First-principles data

crystal, space group, case, measured, theory, remark, result
triclinic Mo2CuZnO8, P-1, -, -, MGGAC, -, largest atomic spin magnetic moment 0.705 μB
trigonal ScCuRbF6, P312, -, -, HSE06 hybrid DFT, -, largest atomic spin magnetic moment 0.789 μB
monoclinic VTiMnS4, Cm, -, -, HSE06 hybrid DFT, -, largest atomic spin magnetic moment 1.992 μB
tetragonal FeCs2BrF6, I4/mmm, -1.2% [110] uniaxial strain, -, r2SCAN meta-GGA, -, largest atomic spin magnetic moment 4.217 μB; elastic strain energy 0.636 meV per atom; longitudinal stress in uniaxial tension (+) or compression (−) -0.570 GPa
monoclinic VKS2O8, C2/m, -, -, r2SCAN meta-GGA, -, largest atomic spin magnetic moment 1.859 μB
orthorhombic Au2V, Cmcm, +3.6% isotropic strain within the (010) plane, -, HSE06 hybrid DFT, doubtful: the result may have an error that comes from the set-up or the analysis, largest atomic spin magnetic moment 2.543 μB
RbNaMoF6, P312, -, -, DFT (PBEsol), doubtful, largest atomic spin magnetic moment 1.236 μB
cubic UNaK2Br6, Fm-3m, -, -, SOGGA, -, largest atomic spin magnetic moment 2.882 μB
monoclinic MnSb4Se7, C2/m, moments aligned ↑↑↓, -, DFT-LDA, -, largest atomic spin magnetic moment 4.276 μB
hexagonal gallium ferrite, P63/mmc, ferromagnetic alignment, "FeGaO3 (Pc2_1n, Pna21): ordered moment = 4.5 μB (for Fe, Fe2 site)", r²SCAN-L, -, largest atomic spin magnetic moment 4.055 μB
double perovskite CoFeLa2O6, R-3, -0.75% [0001] uniaxial strain, -, DFT (PBEsol), -, largest atomic spin magnetic moment 3.354 μB; elastic strain energy 0.459 meV per atom; longitudinal stress in uniaxial tension (+) or compression (−) -1.749 GPa
orthorhombic MnGeO2, Cmc21, -1% isotropic strain within the (010) plane, -, LDA+U, -, largest atomic spin magnetic moment 4.572 μB
rhombohedral Mn6Te5S, R3, +0.8% [11-20] uniaxial strain, -, DFT (PBEsol), -, largest atomic spin magnetic moment 3.745 μB; elastic strain energy 0.232 meV per atom; longitudinal stress in uniaxial tension (+) or compression (−) 0.482 GPa
FeCuC5N6O, I4mm, -0.8% biaxial strain in the (110) plane, -, HSE06 hybrid DFT, -, largest atomic spin magnetic moment 0.770 μB; elastic strain energy 0.977 meV per atom; mean in-plane stress σ∥ (positive = tensile) -0.757 GPa
marinite CoLi2S2O8, -, -, "ordered moment = 3.33 μB (for Co, 1.85 K, neutron powder diffraction)", PBE+U, -, largest atomic spin magnetic moment 2.770 μB
trigonal TaMoTiO6, P-31c, -1.5% [11-20] uniaxial strain, -, r2SCAN meta-GGA, -, largest atomic spin magnetic moment 2.408 μB; elastic strain energy 2.283 meV per atom; longitudinal stress in uniaxial tension (+) or compression (−) -4.115 GPa